compound, space group, case, theory, remark, result, lab value
BaEuV2O6, "P4/mmm, #123", -, PBEsol, -, magnetic moment 0.70 μB per atom, -
SnSi2Ge3, "Imm2, #44", "+1% uniaxial strain along [001], other dimensions held", PBEsol, -, lowest optical phonon at the zone centre (negative if imaginary) 62.36 cm⁻¹, -
cuprous oxide, "R-3m, #166", -1.2% uniaxial strain along [1-100], PET-OMAD-S (machine-learned potential), -, "energy relative to the unstrained cell 0.028 meV/atom; uniaxial stress, positive in tension -0.045 GPa", -
MnCoSeTe, "P3m1, #156", +1.5% uniaxial strain along [0001], PBEsol, -, mean transverse strain -0.618 %, -
ordered MoS0.75SeTe0.25, "Cm, #8", +1.6% uniaxial strain along [010], GFN1-xTB (tight binding), -, computed band gap 0.79 eV, -
BaFeF4, "Cmc2_1, #36", spins ferromagnetic, PBE, -, largest spin moment on one atom 3.548 μB, "BaFeF4 (Cmc21): ordered moment = 4.1 μB (for Fe, 4.2 K)"
K2TaNbO6, Pm, "-2.25% biaxial strain in the (001) plane, other dimensions held", PBEsol, without LO-TO splitting, highest zone-center phonon 861 cm⁻¹, -
Cd2PCl, -, "sheet, +1.6% uniaxial strain in its plane, at right angles to a shortest lattice vector", PBE+D3, doubtful, ionization energy 4.45 eV, -
SnPtS2Se2, -, "2D sheet, +2.4% biaxial strain in its plane", PBE, -, "hole mass (harmonic mean over directions) 0.441 m_e; energy relative to the unstrained cell 12.00 meV/atom; mean in-plane stress, positive in tension 2.012 N/m", -
Fe3MnPt3Ni, "P2/m, #10", -, MACE-MPA-0 (machine-learned potential), -, lowest optical phonon at the zone centre (negative if imaginary) 42.93 cm⁻¹, -
tin monosulfide, -, "2D sheet, +3.2% uniaxial strain along a shortest lattice vector", PET-OMat-S (machine-learned potential), without LO-TO splitting, highest zone-center phonon 297 cm⁻¹, -
Ti2Co2NiSi4, "P3m1, #156", +1.5% biaxial strain in the (11-20) plane, PBE, -, density of states within about 0.2 eV of the Fermi level 0.486 states/eV per atom, -
lanthanum aluminate, "Imma, #74", -1% biaxial strain in the (001) plane, PBEsol, -, computed smallest direct gap 3.680 eV, "unstrained LaAlO3 (R-3c): band gap = 5.6 eV (single crystal, optical measurement)"
CrVBi2, "P-3m1, #164", -, PET-OMat-S (machine-learned potential), -, lowest optical phonon at the zone centre (negative if imaginary) 92.56 cm⁻¹, -
Ti2Pd3AlBr2, "I-4m2, #119", on the lattice of Ti2Pd3AlI2, PBE+D3(BJ), -, mean distance to the nearest neighbour 2.682 Å; mean distance from the Br site to its 4 nearest neighbours 2.817 Å, -
InTeI, -, "sheet, +3% uniaxial strain along a shortest lattice vector, other dimensions held", RPBE, -, computed band gap 1.84 eV, -